Computed values

We ran MACE-MPA-0 (machine-learned potential) on Ca2Pd2Sn [Immm, orthorhombic] and found that its bulk modulus B0 is 56 GPa. We ran DFT-r2SCAN on AlSiP [Cm] and found that its volume is 20.5 Å^3/atom. We ran HISS on ordered Cd0.2Hg0.8Te [R3m, rhombohedral] and found that its calculated band-gap energy is 0.48 eV. Measurements on Cd0.2Hg0.8Te (alloy, F-43m) find a band gap of 0.16 eV (298 K, optical absorption). When L12 CrPd3 ([110]–[001] shear strain: +6.75%) is calculated with mBEEF (remark: not the ground state), the total magnetic moment per atom is 0.80 μB per atom. When Cs2CuAuCl6 [I4/mmm, tetragonal] is calculated with DFT-HSE06 (remark: doubtful: two programs disagree under PBEsol), the calculated lowest direct bandgap is 1.479 eV. When ordered In0.25Ga0.25Al0.5P0.5Sb0.5 [P2, monoclinic] ((001) plane strained biaxially by +1.2%) is calculated with TASK, the calculated band-gap energy is 1.05 eV. We ran MACE-MPA-0 (machine-learned potential) on NaYRuH6 [F-43m, cubic] and found that its formation energy from the elements is -0.58 eV atom⁻¹. When Al2CO [P-4m2, tetragonal] ((001) plane strained biaxially by +1%) is calculated with DFT (LDA), the strain energy is 1.420 meV per atom and the avg. in-plane stress (+ = tension) is 2.173 GPa. When CuHg2InTe4 [Cm, monoclinic] is calculated with DFT-HSE06, the calculated lowest direct bandgap is 0.455 eV. When ordered Cd0.4Hg0.4Zn0.2Te [R3m, rhombohedral] is calculated with DFT-PBEsol (remark: without LO-TO splitting), the highest phonon wavenumber at q = 0 (without LO–TO splitting) is 179 cm⁻¹. When InGa3P2Sb2 [Amm2] is calculated with DFT-PBEsol, the lowest zone-center optical phonon frequency (negative if imaginary) is 44.27 cm⁻¹. When Sc2HfO5 [C2/c, monoclinic] is calculated with DFT-r2SCAN (remark: doubtful), the hole conductivity effective mass (directional harmonic mean) is 2.149 m0. When AuAg4 [Immm, orthorhombic] is calculated with EAM (force field), the arithmetic mean of the Voigt and Reuss shear moduli is 32.56 GPa, the VRH-averaged elastic modulus E is 88.83 GPa, the polycrystalline Poisson's ratio ν (Hill average) is 0.364, the polycrystalline longitudinal sound velocity is 3.515 km s⁻¹, the transverse wave speed cT in a polycrystalline solid is 1.625 km s⁻¹ and the θD from elastic constants is 212.2 K. We ran HISS on CoB2O4 [C2/c, monoclinic] (remark: not the ground state) and found that its volume is 7.8 Å^3/atom. We ran BEEF-vdW on Ir2InSn [P4/mmm, tetragonal] and found that its formation energy from the elements is -0.02 eV atom⁻¹. When WMoIrAl [F-43m, cubic] is calculated with RPA@r2SCAN, the formation energy from the elements is -0.26 eV atom⁻¹. We ran PET-OMat-S (machine-learned potential) on Cu2RhAl3 [Cmmm, orthorhombic] and found that its volume is 13.4 Å^3/atom. We ran GFN1-xTB (tight binding) on ordered Si0.5Ge0.125Sn0.375 [Pmm2, orthorhombic] and found that its lowest zone-center optical phonon frequency (negative if imaginary) is 38.41 cm⁻¹. We ran PET-OMat-S (machine-learned potential) on NbNi [P21/m] (remark: without LO-TO splitting) and found that its highest phonon wavenumber at q = 0 (without LO–TO splitting) is 246 cm⁻¹. When Mo2IrRh [P4/mmm] is calculated with DFT-r2SCAN, the ρph(300 K) in the ab plane is 7.444 μΩ·cm, the phonon-limited resistivity along the c axis at 300 K is 7.073 μΩ·cm, the electron-phonon coupling parameter is 0.374 and the electronic MFP λe (T = 300 K) is 12.51 nm. When YLu3Zn2In2 [I4mm, tetragonal] is calculated with DFT-PBEsol, the formation energy from the elements is -0.41 eV atom⁻¹. We ran r2SCAN+D3(BJ) on rhombohedral MoS2 (uniaxial strain ε = +3% along [0001]) and found that its volume is 18.3 Å^3/atom. When unstrained MoS2 (R3m) is measured, the volume is 17.73 Å³/atom (diffraction). We ran DFT-r2SCAN on ordered MgS0.25Se0.75 [Pm-3m, cubic] (at a pressure of 3 GPa) and found that its lowest zone-center optical phonon frequency (negative if imaginary) is 83.15 cm⁻¹, its average lattice thermal conductivity at 300 K is 12.14 W m-1 K-1 and its mean κ_lat of the monoisotopic crystal at T = 300 K is 12.42 W m-1 K-1. We ran DFT-r2SCAN on ordered Mg2.5Cd0.5Pt2Au [I4/mmm, tetragonal] (at a pressure of 5 GPa) and found that its volume is 15.8 Å^3/atom. We ran GW (G0W0 from HSE06) on HfVF6 [Fm-3m, cubic] (cell parameters taken from HfNbF6) and found that its calculated band-gap energy is 5.89 eV. When α-GaN ((10-10) plane strained biaxially by +1%) is calculated with DFT-PBEsol, the volume is 11.5 Å^3/atom. Experimentally, unstrained GaN (P63mc) has a volume of 11.52 Å³/atom (diffraction). We ran DFT-r2SCAN on YZrC2 [P4/mmm, tetragonal] (cell parameters taken from YZrN2) and found that its ρph(300 K) in the ab plane is 8.986 μΩ·cm, its phonon-limited resistivity along the c axis at 300 K is 10.02 μΩ·cm, its electron-phonon coupling parameter is 0.440 and its electronic MFP λe (T = 300 K) is 11.22 nm. We ran DFT-HSE06 on InTaSe4 [P2/c, monoclinic] (remark: doubtful) and found that its calculated band-gap energy is 0.25 eV. We ran DFT-PBEsol on FeGe2 [I4/mcm] (-2.4% uniaxial strain along [001]) (remark: without LO-TO splitting) and found that its highest phonon wavenumber at q = 0 (without LO–TO splitting) is 328 cm⁻¹. When Sr2CdSi [Amm2, orthorhombic] is calculated with PET-OMAD-S (machine-learned potential), the arithmetic mean of the Voigt and Reuss shear moduli is 19.51 GPa, the VRH-averaged elastic modulus E is 48.71 GPa, the polycrystalline Poisson's ratio ν (Hill average) is 0.248, the polycrystalline longitudinal sound velocity is 3.679 km s⁻¹, the transverse wave speed cT in a polycrystalline solid is 2.129 km s⁻¹ and the θD from elastic constants is 225.3 K. When TaRu2RhAl2 [P4mm] is calculated with PET-OMat-S (machine-learned potential) (remark: without LO-TO splitting), the highest phonon wavenumber at q = 0 (without LO–TO splitting) is 394 cm⁻¹. We ran DFT-r2SCAN on SrP4 [P21/c] and found that its average of the 6 shortest interatomic distances from the Sr site is 3.129 Å.